According to DFT (PBEsol), C₄MoV₃ (I4/mmm, #139) has a calculated energy gap of 0.00 eV.

According to DFT (PBEsol), Co₂Ni₆Pd (C2/m, #12) has a magnetization M of 0.85 μ_B/atom.

According to GLLB-SC, indium sulfide (R3̄c, #167) (-0.75% axial strain in the [0001] direction) has an electron effective mass of 0.11 m0.

According to MS1, AlGa4NAs4 (R3m) (remark: doubtful: it includes the strain energy of another functional's geometry) has a formation energy per atom of -0.27 eV per atom.

According to GLLB-SC, ordered Cu₃VS₂Te₀.₅Se₁.₅ (Cm, #8) (biaxially strained by +1% in the (001) plane) has a calculated energy gap of 1.28 eV.

According to HSE06+D3, C₅H₅FIN (P2₁/m, #11) has a calculated direct band gap of 3.064 eV.

When Fe3Ge (P63/mmc) is measured, the net moment is 1.64 μB/atom (give or take 0.09, at 5 K, by vibrating-sample magnetometry, on a polycrystal). At the WC level, D019 Fe3Ge (P63/mmc) shows a magnetization M of 1.61 μ_B/atom.

At the r2SCAN meta-GGA level, ordered Hg₀.₄Zn₀.₆Se₀.₆Te₀.₄ (R3m, #160) shows an atomic volume of 27.7 Å³/atom.

According to HSE06 hybrid DFT, Mg6FeCoC8 (P-1) has a calculated energy gap of 0.00 eV.

According to rVV10, C₂₆H₁₂F₆N₂S₄ (P1̄, #2) (remark: doubtful) has an electron effective mass of 7.74 m0.

At the OFR2 level, Mo₁₃TaTi₂ (P4/mmm, #123) (remark: doubtful) shows an electronic density of states near the Fermi level (within about 0.4 eV) of 0.595 states/eV per atom.

According to optB88-vdW, Al2Ga2Se3Te3 (P2/m) has a calculated energy gap of 0.00 eV.